Simulation summary

Q: What does GGA-PBEsol give for orthorhombic intermetallic Co5PtPdNi3 [No. 38]?
A: The volume per atom is 11.4 Å³/atom.

Q: What does PET-OMat-S (machine-learned potential) give for tetragonal intermetallic MnCo4Ga5 [No. 123]?
A: The volume per atom is 12.3 Å³/atom.

Task: estimate the PET-OMat-S (machine-learned potential) result for orthorhombic Ti2RhNiAg2Al2 [No. 42].
Answer: volume per atom 15.4 Å³/atom

Task: estimate the GGA-PBEsol result for LiAl2 [Fm-3m].
Answer: volume per atom 17.6 Å³/atom

Task: estimate the HSE result for wadsleyite-type Zn2SiO4 (-1.5% biaxial strain in the (001) plane).
Answer: volume per atom 9.9 Å³/atom
Measurements on unstrained Zn2SiO4 (Imma) find a volume of 9.90 Å³/atom (diffraction).

Q: What does SevenNet-l3i5 (machine-learned potential) give for EuCuSBr [P4/nmm]?
A: The volume per atom is 22.4 Å³/atom.

Task: estimate the r²SCAN result for orthorhombic intermetallic Al6W5Ru [No. 71].
Answer: volume per atom 15.1 Å³/atom

Task: estimate the PET-OMat-S (machine-learned potential) result for FeSe2 [C2/m].
Answer: volume per atom 17.2 Å³/atom
As measured, FeSe2 (Pnnm) has a volume of 16.61 Å³/atom (diffraction).

Task: estimate the BEEF-vdW result for orthorhombic In4NP3 [No. 25].
Answer: volume per atom 23.8 Å³/atom

Q: What does r2SCAN+D3(BJ) give for triclinic C8H12N4 [No. 2] (-1.2% uniaxial strain along [001])?
A: The volume per atom is 9.2 Å³/atom.
In experiments on unstrained C8H12N4 (P-1), the volume is 9.86 Å³/atom (183 K, diffraction).

Task: estimate the WC result for tetragonal intermetallic Hf3VFe4 [No. 123].
Answer: volume per atom 14.2 Å³/atom

Task: estimate the LDA result for trigonal lead tin telluride (PbSn2Te3) [No. 164].
Answer: volume per atom 30.8 Å³/atom

Q: What does r2SCAN+D3(BJ) give for rhombohedral Nb2CO2 [No. 166]?
A: The volume per atom is 11.9 Å³/atom.

Task: estimate the GGA-PBEsol result for tetragonal intermetallic Pu2InGa [No. 123].
Answer: volume per atom 21.8 Å³/atom

Q: What does rVV10 give for monoclinic C10H8N2S2 [No. 14] (at 1.5 GPa)?
A: The volume per atom is 9.7 Å³/atom.
As measured, C10H8N2S2 (P21/c) at ambient pressure has a volume of 10.94 Å³/atom (153 K, diffraction).

Q: What does MN15 give for monoclinic Cu3PSSe3 [No. 8]?
A: The volume per atom is 19.9 Å³/atom.